Computed values

crystal & symmetry & system & method & remark & result & experiment \\
\hline
trigonal RbAu$_{3}$S$_{2}$ & No. 164 & - & PET-MAD-S 1.6+D3(BJ) (machine-learned potential) & - & lowest optical-branch frequency at the BZ center (negative for an imaginary mode) 48.47 cm-1 & - \\
trigonal In$_{2}$GaPSb$_{2}$ & No. 156 & - & MACE-MPA-0 (machine-learned potential) & - & average volume per atom 30.6 Å³ per atom & - \\
Pd7Cd & Fm-3m & -2.4% uniaxial strain along [110] & GGA-PBEsol & - & mean density of states in a window of roughly ±0.2 eV centred on E$_{F}$ 1.421 states/eV per atom; E(ε) − E(0) 4.868 meV atom⁻¹; uniaxial tensile stress (negative in compression) -4.691 GPa & - \\
Pd3Ga2B & Pmm2 & - & GGA-PBEsol & - & lowest optical-branch frequency at the BZ center (negative for an imaginary mode) 60.25 cm-1 & - \\
MgAg2Te2 & P-3m1 & - & DFT-LDA & - & bulk modulus K 63 GPa & - \\
rhombohedral Ga$_{2}$Al$_{3}$P$_{2}$Sb$_{3}$ & No. 160 & external pressure of 1.5 GPa & GGA-PBEsol & - & average volume per atom 24.7 Å³ per atom & - \\
LaMo2Si2N & I4/mmm & - & GGA-PBEsol & - & average volume per atom 16.6 Å³ per atom & - \\
tetragonal ZrTi$_{2}$CuCd$_{2}$ & No. 139 & - & r2SCAN+D3(BJ)-ATM & - & mean density of states in a window of roughly ±0.4 eV centred on E$_{F}$ 0.760 states/eV per atom; spin polarisation near the Fermi level 13.33 %; maximum atom-resolved spin moment 1.118 Bohr magnetons & - \\
tetragonal Ga$_{4}$P$_{2}$AsSb & No. 115 & - & GFN1-xTB (tight binding) & - & bulk modulus K 63 GPa & - \\
rhombohedral CoPdSi$_{4}$ & No. 166 & - & PET-OMat-S (machine-learned potential) & - & average volume per atom 14.4 Å³ per atom & - \\
rhombohedral Ba$_{3}$Lu$_{4}$O$_{9}$ & No. 155 & - & r²SCAN & - & directional harmonic mean hole mass ⟨1/m$_{h}$*⟩⁻¹ 1.048 mₑ & - \\
orthorhombic Ag$_{2}$SnSe$_{2}$Te & No. 36 & - & GGA-PBEsol & doubtful & average κ$_{L}$ at 300 K 0.613 W/m·K; lattice thermal conductivity (κ$_{xx}$ + κ$_{yy}$ + κ$_{zz}$)/3 at 300 K with one isotope per element 0.614 W/m·K & - \\
OsAlCl6 & R-3m & - & r2SCAN+rVV10 & not the ground state & formation enthalpy -1.08 eV atom⁻¹ & - \\
rhombohedral TaP & No. 160 & - & WC & - & mean density of states in a window of roughly ±0.2 eV centred on E$_{F}$ 0.502 states/eV per atom; mean magnitude of the group velocity on the Fermi surface 3.755 10⁵ m/s & - \\
tetragonal TiIrRhIn & No. 119 & - & r²SCAN & - & formation enthalpy -0.73 eV atom⁻¹ & - \\
tetragonal SiS$_{2}$ & - & under uniaxial strain of +1% in the [100] direction, other dimensions fixed & PET-OMat-S (machine-learned potential) & without LO-TO splitting & highest phonon wavenumber at q = 0 (without LO–TO splitting) 527 cm-1 & unstrained SiS2 (bulk chain structure of edge-sharing tetrahedra, Ibam): highest zone-centre phonon = 630 cm⁻¹ (Raman) \\